Computed values

crystal, space group, case, observed, method, volume [Å³ per atom]
GaAlN2, R3m, -, -, PET-OMAD-S (machine-learned potential), 12
zinc-blende Si0.5Ge0.5, -, -, -, AM05, 22
theta-Ni2Si, P63/mmc, -, volume 10.51 Å³/atom (diffraction), GFN1-xTB (tight binding), 13
trigonal NiCoSe2, P-3m1, pressure: 2.5 GPa, -, PET-OMat-S (machine-learned potential), 15
rhombohedral Ge2BiSbTe5, R3m, +0.8% (0001) biaxial strain, -, LDA, 30
tetragonal RuTiSr2O6, P4/mmm, -, -, LDA, 12
RuCo2TiSi8, P4/mmm, -, -, PBEsol, 14
rhombohedral Ti2AlCuO6, R3, -1.2% (0001) biaxial strain, -, rigid-ion Morse (force field), 9
GaAlBP3, P3m1, -, -, PBE, 18
monoclinic Sn2Ni3Au2, Cm, [010] axis strained uniaxially by -1.6%, -, PBE, 17
trigonal MoTi2HfN4, P3m1, pressure: 4.5 GPa, -, PBE, 10
tetragonal InKSe2, I-42d, -, InKSe2 (C2/c): volume 31.17 Å³/atom (diffraction), PET-OMat-S (machine-learned potential), 35
orthorhombic Co7W, Pmm2, -, -, PET-OMat-S (machine-learned potential), 11
monoclinic ordered In0.5Ga0.5YN2, Pm, -, -, LDA, 15
monoclinic PdPt2IrSi4, Pm, [010] axis strained uniaxially by -0.5%, -, PBEsol, 15
tetragonal TaZr2C3, I4/mmm, -, -, PET-MAD-S 1.6 (machine-learned potential), 12
SnSi2, Cm, -, -, PBEsol, 24
trigonal ordered CuIn0.5Ga0.5O2, P-3m1, +2.4% (10-10) biaxial strain, -, PBE, 13
hexagonal Gd2SSe2, P-6m2, -, -, PBE, 31
B2 NiAl, Pm-3m, -, volume 11.96 Å³/atom (diffraction), RPBE, 12
Ge3Si11, Imm2, -1.5% uniaxial strain along [100], -, GFN1-xTB (tight binding), 22
orthorhombic Na2O, Pnma, -, Na2O (Fm-3m): volume 14.25 Å³/atom (diffraction), r2SCAN, 13
β-tridymite SiO2, -, -1% (11-20) biaxial strain, unstrained SiO2 (P63/mmc): volume 15.23 Å³/atom (diffraction), BKS (force field), 17
trigonal ordered Sn0.375Si0.125Ge0.5, P3m1, -1.2% (11-20) biaxial strain, -, PBEsol, 26
B20 NiSi, -, [110] axis strained uniaxially by +3%, unstrained NiSi (Pnma): volume 12.10 Å³/atom (diffraction), AM05, 11
orthorhombic ordered Ta0.25Nb0.75W, Cmmm, -, -, revTPSS, 17
tetragonal ordered Hf0.5Ti0.5O2, P-4m2, -, -, r2SCAN, 10
tetragonal SnRh2Ir, I4/mmm, -, -, MACE-MPA-0 (machine-learned potential), 15
cubic ZrO2, Fm-3m, -, volume 10.99 Å³/atom (diffraction), PBEsol, 11
cubic ZrBaO3, -, -1% (110) biaxial strain, unstrained ZrBaO3 (Pm-3m): volume 14.73 Å³/atom (diffraction), AM05, 15
tetragonal ordered Si0.5Sn0.5, I-4m2, -, -, PET-OMat-S (machine-learned potential), 22
β′-ZnCu, -, pressure: 7.5 GPa, ZnCu (Pm-3m) at ambient pressure: volume 12.77 Å³/atom (diffraction), PET-OMAD-S (machine-learned potential), 12